We ran r2SCAN on PdNi2B (Pnma, no. 62) (NSP calculation) and found that its cell volume per atom is 10.3 Å3/atom. We ran r²SCAN+rVV10 on Ca2H3Br (P-3m1) and found that its cell volume per atom is 14.8 Å3/atom. When ReMnB4 (P-6m2) is calculated with PBE, the cell volume per atom is 8.5 Å3/atom. When SnPtS (Pmn2_1, no. 31) is calculated with r²SCANh, the cell volume per atom is 20.0 Å3/atom. We ran r²SCAN+U+rVV10 on CrRbO2 (R-3m, no. 166) and found that its cell volume per atom is 12.9 Å3/atom. When LaPbO2Cl (I4mm, no. 107) is calculated with r2SCAN, the cell volume per atom is 21.1 Å3/atom. When Sn3CuAs4 (P-43m, no. 215) is calculated with r²SCAN+rVV10, the cell volume per atom is 26.8 Å3/atom. We ran r²SCAN+rVV10 on NiSeO4 (Cmcm, no. 63) and found that its cell volume per atom is 11.4 Å3/atom. In experiments on NiSeO4 (Cmcm), the volume is 11.58 Å³/atom (diffraction).